Crystal; Space group; Case; Method; Result; experiment
Sr2ZrNbO6; P4/mmm; -; SevenNet-0 (machine-learned potential); C44 53.46 GPa; -
Sr3CdF8; Pm-3m; -; DFT (PBE); "C44 20.65 GPa; VRH Poisson's ratio 0.332; polycrystalline longitudinal sound velocity 4.861 km s⁻¹; S-wave velocity of the polycrystalline material 2.438 km s⁻¹; θD from the mean sound velocity 322.9 K"; -
Cu; Fm-3m; -; r2SCAN meta-GGA; "C44 92.12 GPa; VRH Poisson's ratio 0.343; polycrystalline longitudinal sound velocity 5.113 km s⁻¹; S-wave velocity of the polycrystalline material 2.502 km s⁻¹; θD from the mean sound velocity 371.5 K"; C44 75.42 GPa (295 K, reviewed average of published adiabatic measurements), Poisson's ratio 0.326, longitudinal speed of sound 5010 m/s, or 5.01 km/s (298 K, rolled), transverse speed of sound 2.27 km/s (approximate), Debye temperature 310 K (fcc, X-ray diffraction)
La6AgIn; P-6m2; -; MACE-MPA-0 (machine-learned potential); C44 11.06 GPa; -
AuCu3-type YIn3; Pm-3m; -; DFT (PBEsol); "C44 32.18 GPa; VRH Poisson's ratio 0.291; polycrystalline longitudinal sound velocity 3.703 km s⁻¹; S-wave velocity of the polycrystalline material 2.010 km s⁻¹; θD from the mean sound velocity 232.2 K"; -
LiMgPtSn; F-43m; -; DFT (PBEsol); "C44 76.28 GPa; VRH Poisson's ratio 0.298; polycrystalline longitudinal sound velocity 4.272 km s⁻¹; S-wave velocity of the polycrystalline material 2.293 km s⁻¹; θD from the mean sound velocity 299.4 K"; -
VSnS4; P3m1; -; MACE-MPA-0+D3(BJ) (machine-learned potential); "C44 5.41 GPa; VRH Poisson's ratio 0.325"; -
ordered Cd0.2Mg0.8S0.6Se0.4; R3m; -; PET-MAD-S 1.6 (machine-learned potential); "C44 15.75 GPa; VRH Poisson's ratio 0.346; polycrystalline longitudinal sound velocity 5.009 km s⁻¹; S-wave velocity of the polycrystalline material 2.431 km s⁻¹; θD from the mean sound velocity 279.4 K"; -
Pt; Fm-3m; -; DFT (PBE); "C44 63.70 GPa; VRH Poisson's ratio 0.398; polycrystalline longitudinal sound velocity 3.950 km s⁻¹; S-wave velocity of the polycrystalline material 1.627 km s⁻¹; θD from the mean sound velocity 219.3 K"; C44 76 GPa (fcc), Poisson's ratio 0.38 (polycrystal, 295 K), longitudinal speed of sound 3.96 km/s (298 K), transverse speed of sound 1.73 km/s (293 K), Debye temperature 230 K (fcc)
Ga3NAs2; I-4m2; on the lattice of Al3NAs2; PET-OMat-S (machine-learned potential); "C44 60.60 GPa; VRH Poisson's ratio 0.280; polycrystalline longitudinal sound velocity 5.464 km s⁻¹; S-wave velocity of the polycrystalline material 3.019 km s⁻¹; θD from the mean sound velocity 381.0 K"; -
Ag; -; -; LAK; C44 40.03 GPa; C44 46 GPa (fcc, single crystal)
Mg4SSeTe2; P4/mmm; -; SevenNet-l3i5 (machine-learned potential); "C44 28.88 GPa; VRH Poisson's ratio 0.270; polycrystalline longitudinal sound velocity 4.593 km s⁻¹; S-wave velocity of the polycrystalline material 2.577 km s⁻¹; θD from the mean sound velocity 299.3 K"; -
TaVCo2; P4/mmm; -; PET-OMat-S (machine-learned potential); "C44 82.51 GPa; VRH Poisson's ratio 0.343; polycrystalline longitudinal sound velocity 5.015 km s⁻¹; S-wave velocity of the polycrystalline material 2.454 km s⁻¹; θD from the mean sound velocity 348.3 K"; -
ordered Zn0.5Hg0.5S0.5Se0.5; R3m; -; Stillinger-Weber (force field); "C44 25.63 GPa; VRH Poisson's ratio 0.324; polycrystalline longitudinal sound velocity 4.076 km s⁻¹; S-wave velocity of the polycrystalline material 2.082 km s⁻¹; θD from the mean sound velocity 240.8 K"; -
Al2NP; R3m; -; PBE+D3; C44 55.33 GPa; -
LuIn2AlO6; R3; -; SevenNet-l3i5 (machine-learned potential); "C44 67.81 GPa; VRH Poisson's ratio 0.307; polycrystalline longitudinal sound velocity 5.886 km s⁻¹; S-wave velocity of the polycrystalline material 3.107 km s⁻¹; θD from the mean sound velocity 451.5 K"; -